Computed values

Within rev-vdW-DF2, a freestanding sheet of cobalt ditelluride (two monolayers stacked with a 180° twist, tellurium above tellurium) is found to have a work function of 5.04 eV. PdPtGeSi (Pm) (1 + 1 superlattice) was studied in MACE-MPA-0 (machine-learned potential), where its bulk modulus equals 145 GPa. CsSnCl2Br perovskite (#123) was studied in MS2, where its calculated band gap equals 0.56 eV. When CsSnCl2Br (alloy, Pm-3m) is measured, the band gap is 2.42 eV (diffuse reflectance). Within PBEsol, ZrSnSe4 (Cmmm) is found to have a density of states within about 0.4 eV of the Fermi level of 0.257 states/eV per atom. ScInGa2O6 (P-6m2) (2 + 2 superlattice) was studied in PBE, where its hole mass (harmonic mean over directions) equals 2.529 m_e. A freestanding sheet of Hf2N2IBr (2L, θ = 180°, I atop N) was studied in HSE06@PBE, where its calculated band gap equals 1.54 eV. Within HSE06@PBE, a freestanding sheet of BiSbSeTe2 (two monolayers stacked with a 180° twist, tellurium above tellurium) is found to have a calculated smallest direct gap of 0.790 eV. ordered Sn0.5Ge0.5Te (#160) (periodic 2/2 multilayer) was studied in PBEsol, where its volume equals 28.6 Å³/atom. YFeNi3Pt (P-6m2) was studied in PBEsol, where its volume equals 14.3 Å³/atom. Hf2Mo2CN3 (#156) was studied in PBEsol (remark: doubtful), where its density of states within about 0.4 eV of the Fermi level equals 0.585 states/eV per atom. Within HSE06@PBE, a sheet of PbBr2 (two layers, parallel, Br over Br) is found to have an electron affinity of 3.99 eV. Within LDA (VWN), FeMnPdNi (#47) is found to have a density of states within about 0.4 eV of the Fermi level of 1.306 states/eV per atom, a spin polarisation near the Fermi level of -5.03 % and a largest spin moment on one atom of 2.994 μB. Within WC, WC-type niobium nitride is found to have a density of states within about 0.4 eV of the Fermi level of 0.133 states/eV per atom. TlGaSeTe (#160) was studied in TPSS (remark: doubtful: it includes the strain energy of another functional's geometry), where its energy of formation equals -0.20 eV/atom. Within Stillinger-Weber (force field), Zn4TeSSe2 (P3m1) (1 + 1 superlattice) is found to have an elastic constant C44 of 30.57 GPa, a Poisson's ratio (Hill average) of 0.320, a longitudinal speed of sound in a polycrystal of 5.184 km/s, a transverse speed of sound in a polycrystal of 2.668 km/s and an elastic Debye temperature of 309.8 K. Within SevenNet-l3i5 (machine-learned potential), Y4AlInN6 (#47) (periodic 1/1 multilayer) is found to have an energy of formation of -1.18 eV/atom.